formula	space group	system	method	remark	result	measured
trigonal In2GaN2As	P3m1	(11-20)-oriented surface, 3.6-Å-thick slab	PBEsol	-	surface energy σ 0.34 J m⁻²	-
monoclinic Sb2S3	C2/m	2D sheet, N = 2 layers	LDA	-	electron affinity (EA) 5.10 eV	-
rhombohedral Cu5Zn2	R-3m	-	PET-OMat-S (machine-learned potential)	-	elastic stiffness coefficient c44 36.73 GPa	-
Li4SrB2O6	P42/mnm	-	MACE-MPA-0+D3(BJ) (machine-learned potential)	-	largest normal-mode wavenumber at the simulation cell's Brillouin-zone center 1286 1/cm	-
monoclinic Hf2Se3S	Cm	-	PBE+D3(BJ)	doubtful	effective mass of electrons 0.44 mₑ	-
rock-salt SnSe	Fm-3m	(110)-oriented surface, 6.3-Å-thick slab	HSE06	-	computed bandgap 0.00 eV	bulk SnSe (orthorhombic (GeS-type, Pnma)): band gap 0.89 eV (single crystal, 300 K, optical absorption)
orthorhombic TiNiSi	-	(001)-oriented surface, 7.0-Å-thick slab	PBE	-	electron work function 3.92 eV	-
monoclinic Ga3AsP2	Cc	-	PBE	-	enthalpy of formation -0.40 eV/atom	-
hexagonal PdSe	P63/mmc	(11-20)-oriented surface, 7.6-Å-thick slab	BLYP	-	density of states within about 0.4 eV of the Fermi energy 0.587 states/eV per atom	-
orthorhombic ZrPtGe2	Pmn21	-	MACE-MPA-0 (machine-learned potential)	-	atomic volume 18.5 A^3/atom	-
Mg3ZnO4	C2/m	In substituting for Zn, 1 in 4	PBE	-	energy of substitution 2.31 eV	-
rhombohedral In2SeS	R3m	-	PET-OMat-S+D3(BJ) (machine-learned potential)	-	bulk modulus 28 GPa	-
tetragonal CoNi	P4/mmm	(110)-oriented surface, 5.2-Å-thick slab	PBEsol	-	net magnetization 1.26 μB/atom	-
cubic Ag2O	Pn-3m	(111)-oriented surface, 5.4-Å-thick slab	HSEsol	-	computed bandgap 1.65 eV	bulk Ag2O (Pn-3m): band gap 1.2 eV (300 K)
rhombohedral CoZnAsBr	R3m	-	LDA	-	enthalpy of formation -0.14 eV/atom	-
berlinite AlPO4	P3121	-	HSE06@PBE	-	computed bandgap 7.46 eV	AlPO4 (phase not stated): optical gap 8.1 eV
rock-salt MgS	Fm-3m	(001) surface, 7.8 Å film	HSE06@PBE	-	IP 6.23 eV	-
monoclinic Al3InP2As2	Pm	-	PBE	-	atomic volume 23.5 A^3/atom	-
orthorhombic ZrP2	Pnma	niobium-for-zirconium substitution (NbZr), substitution level 1/8	PBE	-	a 6.481 angstrom; lattice parameter b 3.507 angstrom; cell length c 8.743 angstrom; average bond length at the dopant site (9 nearest neighbors) 2.677 angstrom; change in cell volume per atom -1.418 %	-
trigonal Si2GeSn	P3m1	-	LDA	-	density of states within about 0.4 eV of the Fermi energy 0.096 states/eV per atom	-
cubic HgLi3	Fm-3m	-	PBE	-	a 6.563 angstrom; mass density 5.202 g cm⁻³; average nearest-neighbour interatomic distance 2.842 angstrom; minimum atomic pair distance r_min 2.842 angstrom	a = 6.561 Å (BiF3 type (D03))
trigonal WMoN2	P3m1	(11-20)-oriented surface, 8.8-Å-thick slab	PBE	-	average nearest-neighbour interatomic distance 1.995 angstrom; vertical distance between the film's topmost and bottommost nuclei 7.692 angstrom; minimum atomic pair distance r_min 1.938 angstrom	-
HfTiO4	P21	neutral O vacancy (site 4 of 4), 24-atom cell, from the pure elements	vdW-DF	doubtful: it includes the strain energy of another functional's geometry	E_form 5.44 eV	-
rhombohedral ScAgS2	R3m	(11-20)-oriented surface, 7.4-Å-thick slab	HSE06	-	IP 6.27 eV	-
monoclinic TiMo2	P21/m	-	PBEsol	-	atomic volume 15.4 A^3/atom	-
CoMnN2	R3m	(11-20) surface, 7.4 Å film	PBEsol	doubtful	average nearest-neighbour interatomic distance 1.758 angstrom; vertical distance between the film's topmost and bottommost nuclei 6.197 angstrom; minimum atomic pair distance r_min 1.678 angstrom	-
rhombohedral Ga2AsSb	R3m	(11-20)-oriented surface, 10.4-Å-thick slab	PBEsol	-	electron affinity (EA) 4.14 eV	-
NbAsP	C2/m	(100) surface, 4.0 Å film	PBEsol	-	density of states within about 0.2 eV of the Fermi energy 0.558 states/eV per atom	-
rhombohedral GeP3	R-3m	(10-11)-oriented surface, 15.4-Å-thick slab	PBE	doubtful: it includes the strain energy of another functional's geometry	surface energy σ 0.52 J m⁻²	-
ScGaGeSiO7	P1	B substituting for Ge, 1 in 4	HSE06	-	computed max. energy gap near EF 3.367 eV; computed electronic gap between occupied and empty levels 2.190 eV; net magnetic moment of the simulation cell (spin only) 1 μB; maximum spin magnetic moment on a single atom 0.497 μB	-
orthorhombic OsB2	Pmmn	(100)-oriented surface, 5.7-Å-thick slab	PBE	doubtful: it includes the strain energy of another functional's geometry	surface energy σ 2.58 J m⁻²	-
tetragonal Cu2Al3	I4/mmm	cadmium-for-aluminum substitution (CdAl) (next to 8 Al and 4 Cu), substitution level 1/15	r2SCAN	-	density of states within about 0.4 eV of the Fermi energy 0.321 states/eV per atom	-